{"compound": "YInP2", "space_group": "P4/mmm", "method": "DFT-LDA", "V/N [Å3/atom]": 21.2}
{"compound": "wurtzite InN", "space_group": "P63mc", "method": "MS2", "V/N [Å3/atom]": 15.5, "experiment": "volume 15.39 Å³/atom (diffraction)"}
{"compound": "Re2AlB2", "space_group": "Cmmm", "method": "DFT (PBEsol)", "V/N [Å3/atom]": 10.5}
{"compound": "NbSi2O6", "space_group": "C222", "method": "SevenNet-l3i5 (machine-learned potential)", "V/N [Å3/atom]": 17.3}
{"compound": "InGa2P3", "space_group": "P63mc", "method": "DFT (PBE)", "V/N [Å3/atom]": 22.7}
{"compound": "theta-Ni2Si", "space_group": "P63/mmc", "system": "at 10 GPa", "method": "vdW-DF-cx", "V/N [Å3/atom]": 10.3, "experiment": "Ni2Si (P63/mmc) at ambient pressure: volume 10.51 Å³/atom (diffraction)"}
{"compound": "cubic BaZrO3", "space_group": "Pm-3m", "system": "at 1.5 GPa", "method": "DFT (PBE)", "V/N [Å3/atom]": 15.1, "experiment": "BaZrO3 (Pm-3m) at ambient pressure: volume 14.73 Å³/atom (diffraction)"}
{"compound": "TiMoRu2", "space_group": "P4/mmm", "method": "DFT (PBE)", "V/N [Å3/atom]": 14.8}
{"compound": "La3Sc2N5", "space_group": "C2/m", "system": "under biaxial strain of +0.5% in the (001) plane", "method": "DFT (PBEsol)", "V/N [Å3/atom]": 15.4}
{"compound": "AlN", "space_group": "Pa-3", "method": "DFT (PBEsol)", "V/N [Å3/atom]": 10.0, "experiment": "AlN (P63mc): volume 10.43 Å³/atom (diffraction)"}
{"compound": "BiMnO3", "space_group": "R3", "method": "DFT (PBE)", "remark": "not the ground state", "V/N [Å3/atom]": 12.6}
{"compound": "alpha-cristobalite SiO2", "space_group": "P4_12_12", "method": "PET-OMat-S (machine-learned potential)", "V/N [Å3/atom]": 15.3, "experiment": "volume 14.27 Å³/atom (296 K, diffraction)"}
{"compound": "B2 CsBr", "system": "under biaxial strain of -1.2% in the (110) plane", "method": "DFT-LDA", "V/N [Å3/atom]": 35.5}
{"compound": "ZnGaPS", "space_group": "R3m", "system": "under biaxial strain of -1.5% in the (0001) plane", "method": "DFT-LDA", "V/N [Å3/atom]": 18.9}
{"compound": "TaRuSi", "space_group": "Ima2", "system": "under biaxial strain of -1% in the (001) plane", "method": "r2SCAN meta-GGA", "V/N [Å3/atom]": 14.4}
{"compound": "ordered Sn0.25Ge0.5Si0.25", "space_group": "Cm", "system": "uniaxial strain ε = -1.5% along [100]", "method": "PET-OMat-S (machine-learned potential)", "V/N [Å3/atom]": 25.6}
{"compound": "Ca3In", "space_group": "Fm-3m", "method": "r2SCAN meta-GGA", "V/N [Å3/atom]": 32.5}
{"compound": "WNbTe4", "space_group": "P2_1/m", "method": "PBE+D3(BJ)", "V/N [Å3/atom]": 24.7}
{"compound": "BaFe2S3", "space_group": "Cmcm", "method": "DFT (PBEsol)", "V/N [Å3/atom]": 18.9}
{"compound": "Ba2ZrTiO6", "space_group": "P4/mmm", "system": "under biaxial strain of +0.75% in the (001) plane", "method": "DFT (PBE)", "V/N [Å3/atom]": 14.2}
{"compound": "ferruccite (NaBF4)", "space_group": "Cmcm", "method": "DFT (PBEsol)", "V/N [Å3/atom]": 12.2, "experiment": "volume 12.11 Å³/atom (diffraction)"}
{"compound": "Ge5Si7", "space_group": "Cm", "system": "under biaxial strain of +1% in the (001) plane", "method": "DFT (PBEsol)", "V/N [Å3/atom]": 21.5}
{"compound": "Ga2Al2GeO8", "space_group": "Cm", "method": "SevenNet-l3i5 (machine-learned potential)", "V/N [Å3/atom]": 10.8}
{"compound": "HfZr2TiO8", "space_group": "P2/m", "method": "DFT (PBEsol)", "V/N [Å3/atom]": 12.0}
{"compound": "Hf2VC3", "space_group": "I4/mmm", "method": "WC", "V/N [Å3/atom]": 11.3}
{"compound": "WMoSTe3", "space_group": "P3m1", "system": "-1% uniaxial strain along [11-20]", "method": "rev-vdW-DF2", "V/N [Å3/atom]": 23.1}
{"compound": "AuGaSe2", "space_group": "P3m1", "method": "DFT-LDA", "V/N [Å3/atom]": 24.4}
{"compound": "Cu2ZnSnO4", "space_group": "P-3m1", "method": "SevenNet-l3i5 (machine-learned potential)", "V/N [Å3/atom]": 13.7}
{"compound": "NbZr2GeO8", "space_group": "P-4m2", "method": "MACE-MPA-0 (machine-learned potential)", "V/N [Å3/atom]": 11.3}
{"compound": "Ga2Hf3C4P", "space_group": "R3m", "method": "DFT (PBEsol)", "V/N [Å3/atom]": 12.7}
{"compound": "RuCo2NiSi8", "space_group": "Cmmm", "method": "PET-OMat-S (machine-learned potential)", "V/N [Å3/atom]": 13.6}
{"compound": "HgCd7S6Se2", "space_group": "Cm", "method": "DFT (PBE)", "V/N [Å3/atom]": 27.0}